YZn3N3 (P63/mmc, No. 194) by DD-r2SCANH with spin-orbit coupling => DD-r²SCANH direct–fundamental gap difference Eg,dir − Eg 0.00 eV
ordered NaW1.5Mo1.5S3 (P-6, No. 174) by r2SCAN => formation energy per atom -0.74 eV per atom
Pd2HgSb2 (P21/m, No. 11), spin polarisation off by r2SCAN+rVV10 => cell volume per atom 21.6 Å3/atom
K2Ba2OTe2 (I4/mmm, No. 139) by HSE06 => net magnetization 0.00 μB/atom
AgNiF3 (Cmmm, No. 65) by r2SCAN+U => cell volume per atom 12.1 Å3/atom
WICl (P-1) by r2SCAN+rVV10 => net magnetization 0.00 μB/atom
AgCuCl4 (P-1, No. 2) by r2SCAN+D4 => largest local moment 0.58 Bohr magnetons, μ_0M_s 0.00 T, energy advantage of parallel spin alignment over the best alternative arrangement -8 meV per magnetic atom
WCl4 (Fdd2) by r2SCAN+U+rVV10 => maximum altermagnetic spin splitting 0.27 eV, mean altermagnetic band splitting 0.055 eV, altermagnetic (AM) stabilisation energy ΔE = min(E_non-AM) − min(EAM) 4.1 meV per magnetic atom
CoFe(AsO4)2 (P-4, No. 81) by r2SCAN+U => formation energy per atom -1.36 eV per atom
K2Hg3Ge2S8 (C2, No. 5) by r2SCAN+rVV10 => bulk elastic modulus 25 GPa
Sr2CuTaO6 (I4/m, No. 87) by HSE06 => net magnetization 0.00 μB/atom
Rb2NiVF6 (Fm-3m, No. 225) by r2SCAN => net magnetization 0.50 μB/atom
YPd2Ga2 (I4/mmm, No. 139) by r2SCAN => net magnetization 0.00 μB/atom
In(OH)3 (Cc, No. 9) by r2SCAN+rVV10 => calculated direct band gap 3.62 eV; vs experiment: In(OH)3 (cubic, Im-3): band gap = 4.99 eV (powder, UV-vis diffuse reflectance)
MoS2 (Cm, No. 8) by PBE => theoretical density 4.57 g/cc, decomposition energy ΔEd (compound minus competing phases) 134 meV/atom, crystal binding energy relative to isolated atoms 4.90 eV per atom; vs experiment: MoS2 (P63/mmc): cohesive energy = 5.18 eV per atom; MoS2 (hexagonal, P63/mmc): density = 5060 kg/m³ (298 K)
Cd2SnS4 (Imma, No. 74), compare: mixture by LDA against the same mixture => LDA energy relative to the mixture of competing phases 31 meV/atom